HSE06 hybrid DFT run on GeSe2S (space group P-1) finished: calculated smallest direct band-gap energy Eg,dir = 2.42 eV
HSE06 hybrid DFT run on trigonal SrRu2O6 (space group P-31m) finished: calculated smallest direct band-gap energy Eg,dir = 2.48 eV; vs experimental value: band gap = 0.4 eV (single crystal, 10 K, Ru L3 RIXS)
r2SCAN meta-GGA run on thoreaulite (SnTa2O6) finished: calculated smallest direct band-gap energy Eg,dir = 2.47 eV
HSE06 hybrid DFT run on rhombohedral Pd2SnF12 (space group R-3) finished: calculated smallest direct band-gap energy Eg,dir = 3.57 eV
HSE06 hybrid DFT run on Al2WO6 (space group P-31m) finished: calculated smallest direct band-gap energy Eg,dir = 4.27 eV
HSE06+D3 run on monoclinic LaNbF7 (space group P21) finished: calculated smallest direct band-gap energy Eg,dir = 2.44 eV, mass per unit volume = 4.00 g cm⁻³
HSE06 hybrid DFT run on rhombohedral calcium carbonate (space group R3m) finished: calculated smallest direct band-gap energy Eg,dir = 6.45 eV
HSE06 hybrid DFT run on tetragonal aluminum monoxycarbide (space group I-42d) finished: calculated smallest direct band-gap energy Eg,dir = 3.28 eV
HSE06 hybrid DFT run on tetragonal Cs2KMg3P3 (space group P4/nmm) finished: calculated smallest direct band-gap energy Eg,dir = 2.02 eV, bandgap calculated with spin–orbit coupling (SOC) = 2.00 eV
r2SCAN+U run on orthorhombic SrMnGeO5 (space group P212121) finished: calculated smallest direct band-gap energy Eg,dir = 1.88 eV
HSE06 hybrid DFT run on monoclinic Au3HSe2O8 (space group C2/m) finished: calculated smallest direct band-gap energy Eg,dir = 2.12 eV
r2SCAN+U run on tetragonal chromium niobate (space group I41md) finished: calculated smallest direct band-gap energy Eg,dir = 2.30 eV; vs experimental value: CrNbO4 (alloy, P42/mnm): band gap = 2.39 eV (UV-vis diffuse reflectance)